Calculations on the thorium bismuth nitride Th2BiN2 (space group I4/mmm) (under 4 GPa pressure) with PET-OMat-S (machine-learned potential) yield a volume of 22.4 Å³ per atom. In experiments on Th2BiN2 (I4/mmm) at ambient pressure, the volume is 22.62 Å³/atom (diffraction).

Calculations on rhombohedral GeTe with DFT-LDA yield a volume of 26.0 Å³ per atom. As measured, GeTe (Fm-3m) has a volume of 27.27 Å³/atom (diffraction).

With MACE-MPA-0 (machine-learned potential), we obtain for pyrite FeSe2 a volume of 15.9 Å³ per atom. In experiments on FeSe2 (Pnnm), the volume is 16.52 Å³/atom (198 K, diffraction).

With rev-vdW-DF2, we obtain for Al2B4N5P (space group P3m1) a volume of 12.0 Å³ per atom.

With GGA-PBE, we obtain for wurtzite GaAs a volume of 24.0 Å³ per atom. In the lab, GaAs (F-43m) shows a volume of 22.59 Å³/atom (diffraction).

With r²SCAN+D3(BJ), we obtain for LiAsF4 (space group C2/m) a volume of 12.3 Å³ per atom.

Calculations on PbBi2Te4 (space group I-4m2) with GGA-PBEsol yield a volume of 35.4 Å³ per atom.

With PET-MAD-S 1.6 (machine-learned potential), we obtain for the calcium hafnium molybdenum oxide CaHfMoO6 (space group F-43m) a volume of 13.6 Å³ per atom.

Calculations on intermetallic Zr2Zn (space group I4/mmm) with GGA-PBEsol yield a volume of 19.5 Å³ per atom.

Calculations on the gold gallium sulfide AuGaS2 (space group C2/m) with GGA-PBE yield a volume of 18.4 Å³ per atom.

Calculations on Hg2Zn2SeSTe2 (space group P3m1) (+1.5% [0001] uniaxial strain) with GGA-PBEsol yield a volume of 27.7 Å³ per atom.

Calculations on lonsdaleite-type Sn with GGA-PBE yield a volume of 37.3 Å³ per atom. As measured, Sn (I41/amd) has a volume of 27.06 Å³/atom (298 K, diffraction).